At the r2SCAN level, a Sc4Co3Ru(103) slab (space group P4/mmm) shows a vacuum work function of 3.59 eV.

At the RPBE level, the (112) surface of Ba2In7Ge (space group P-4m2) (remark: relaxed again to a volume 8% larger than its try's) shows a RPBE-calculated hydrogen adsorption energy ΔE_H* of 0.25 eV, an OH adsorption energy using the revised PBE functional of Hammer, Hansen and Nørskov of -0.49 eV and a relative adsorption energy E_ad(H) − E_ad(OH) at the RPBE level of 0.75 eV.

At the r²SCAN+rVV10 level, Cu2HgSnTe2Se2 (space group Fmm2) shows a mean atomic volume of 27.0 Å³/atom.

According to HSEsol, Ba(SCN)Cl (space group P21/m) has a mean atomic volume of 22.6 Å³/atom. When Ba(SCN)Cl (P21/m) is measured, the volume is 23.32 Å³/atom (diffraction).